Crystal; Symmetry; System; Theory; Volume [Å³ per atom]; experimental value
Hf2SrRa2O7; I4/mmm; -; HSE06; 16.0; -
BaAu2Te2; I4/mmm; -; r2SCAN; 28.6; -
HgCd3STe3; P3m1; -; PET-MAD-S 1.6 (machine-learned potential); 32.7; -
TlPS3; Immm; -; HSE06; 26.9; volume = 24.65 Å³/atom (diffraction)
NiAs-type scandium monotelluride; -; -1% (11-20) biaxial strain; HISS; 25.1; -
CoK2O2F; P-3m1; -; r2SCAN; 12.5; -
Pb2Rh; I4/mcm; -; PBEsol; 21.6; volume = 21.64 Å³/atom (diffraction)
HfZrZn; P63/mmc; -; PBEsol; 19.0; -
Al2Se3 (aluminum selenide); R-3m; -; rev-vdW-DF2; 21.7; Al2Se3 (Cc): volume = 24.63 Å³/atom (diffraction)
Sn6AuNi5; R-3; -2.25% (0001) biaxial strain; HSE06; 17.6; -
Zn2CdS3; R3m; -; MACE-MPA-0 (machine-learned potential); 22.1; -
MoPt2; Immm; -1% uniaxial strain along [010]; PBEsol; 14.8; unstrained MoPt2 (Immm): volume = 14.77 Å³/atom (diffraction)
AlZnAgSc; F-43m; +1% (001) biaxial strain; MACE-MPA-0 (machine-learned potential); 17.3; -
Mg5S3Se2; I-4m2; -; rMS-RPBEl; 24.9; -
LaTaO4 (lanthanum tantalate); P2/c; -; r2SCAN; 13.8; LaTaO4 (Cmc21): volume = 13.61 Å³/atom (diffraction)
Cu2V3; I4/mmm; 3 GPa; PET-MAD-S 1.6 (machine-learned potential); 12.3; -
In4ScLuS8; C2/m; -2% (010) biaxial strain; HSE06; 23.6; -
AlGa2AgY; F222; -; HSE06; 19.1; -
Nb2B; R-3m; -; r2SCAN+rVV10+SOC; 14.2; -
Cu4Cs4Te3Se; Cm; under uniaxial strain of -3% in the [100] direction; r2SCAN; 40.6; -
HgCdSe2; R3m; -; PBEsol; 28.5; -
HgCdS2; I-42d; +1.5% (100) biaxial strain; r2SCAN; 25.9; -
Rb4HCl2Br; P2/m; under uniaxial strain of -1% in the [100] direction; vdW-DF3-opt1; 34.1; -
CuRhZrSc; F-43m; 6 GPa; HSE06; 16.6; -